boron nitride (BN) in Fmm2, -1% biaxial strain in the (010) plane by DD-PBE0 -> calculated minimum direct band gap 6.704 eV; vs expt.: BN (hexagonal (h-BN), P63/mmc): smallest direct gap 6.45 eV (film, doped, 300 K, photocurrent excitation spectroscopy)
Sc<sub>3</sub>AlN<sub>4</sub> in Cmmm, -1% biaxial strain in the (001) plane by DFT (PBEsol) -> energy relative to the unstrained structure 3.390 meV per atom, mean in-plane stress (negative in compression) -5.158 GPa
Na<sub>2</sub>NiPd<sub>2</sub> in C2/m by PBEsol+DMFT -> maximum PM-phase persistent d-shell moment 0.966 μ_B, maximum instantaneous local moment of a d shell 1.044 μ_B
Sr<sub>4</sub>SnTe<sub>5</sub> in I4/mmm, -1.5% uniaxial strain along [001] by DFT (r2SCAN) -> length of lattice vector a 4.705 Å, lattice parameter c 32.82 Å, ρ 5.062 g/cm^3, mean nearest-neighbour distance 3.263 Å, min. Sn–1NN distance 3.215 Å, first-shell Sn bond distance (max.) 3.327 Å
Zn<sub>2</sub>C<sub>3</sub> in C2/m by DFT (PBEsol) -> hole effective mass (harmonic mean over directions) 0.514 mₑ
Sr<sub>2</sub>CoO<sub>3</sub> in Immm, on the lattice of Ca2CoO3 by DFT (PBEsol) -> calculated E<sub>g</sub> 0.0 eV
NbVW<sub>2</sub> in P4/mmm by DFT (PBEsol) -> intrinsic resistivity at 300 K 6 μΩ-cm
Sc<sub>3</sub>VO<sub>4</sub>Br<sub>4</sub> in Fmm2, at 6 GPa by r2SCAN+D3(BJ)-ATM -> magnetization M 0.2 μB per atom